Formula	Symmetry	Case	Theory	Remark	Result	experimental value
ScMn2Sb2	P-3m1	-	MACE-MPA-0 (machine-learned potential)	-	volume per atom 22 Å³/atom	-
Ti4Co5Ni	P4/mmm	-	DFT-PBEsol	-	formation energy per atom -0.3 eV/atom	-
C15 CaAl2	-	external pressure of 1 GPa	PBEsol+D3	-	volume per atom 20 Å³/atom	CaAl2 (Fd-3m) at ambient pressure: volume = 21.49 Å³/atom (diffraction)
Cd2STe	P3m1	(0001) biaxial strain, ε∥ = +3%, ε⊥ = 0	Stillinger-Weber (force field)	-	energy relative to the unstrained structure 18.31 meV per atom; average in-plane stress (σxx + σyy)/2 (tensile > 0) 3.242 GPa	-
Co2MoVAs4	P-6m2	-	PW91	-	density of states N(E) averaged over approximately EF ± 0.2 eV 0.583 states/eV per atom	-
Rh3Pt	Imm2	-	revTPSS	doubtful: it includes the strain energy of another functional's geometry	formation energy per atom 0.1 eV/atom	-
HfSSe	-	ultrathin sheet	DFT-PBEsol	-	conduction band minimum below the vacuum level 5.0 eV	-
Ca2AlTaO6	P4/mmm	-	DFT-PBE	-	calculated minimum vertical band gap 2.365 eV	-
Mg2ZnO3	P-3m1	-	DFT-PBEsol	-	cell parameter a 2.997 Å; length of lattice vector c 7.308 Å; mass density 4.733 g cm⁻³; average nearest-neighbor distance 2.106 Å; shortest Mg nearest-neighbour distance 2.096 Å; maximum first-shell bond length around magnesium 2.113 Å	-
LuBa2Cu3O6	P4/mmm	+1.6% uniaxial deformation along [001]	DFT-PBE	-	energy relative to the unstrained structure 0.928 meV per atom; uniaxial normal stress (compression negative) 1.455 GPa	-
Li6AsO5Cl	F-43m	-	HSE06@PBE	-	calculated energy band gap 5.7 eV	-
Gd2CoSi2	C2/m	-	PBE+U	-	volume per atom 19 Å³/atom	volume = 19.35 Å³/atom (diffraction)
MoReSe4	Cm	in the unit cell of MoReTe4	DFT-PBE	-	total magnetic moment per atom 0.0 μB per atom	-
wurtzite LiCl	-	(0001) in-plane biaxial strain of -0.8%	PW91	-	calculated energy band gap 6.1 eV	unstrained LiCl (NaCl structure, Fm-3m): band gap = 9.5 eV (approximate value)
InAlAsBi	Pm	-	DFT-PBE	-	⟨dNN⟩ (Bi site, 4-fold coordination) 2.820 Å	-
LuAlSi2O7	C2/c	-	DFT-r2SCAN	-	mass density 4.944 g cm⁻³; average nearest-neighbor distance 1.695 Å; cell parameter a 9.784 Å; b-axis lattice constant 8.462 Å; length of lattice vector c 6.558 Å; conventional-cell β 113.7 °	-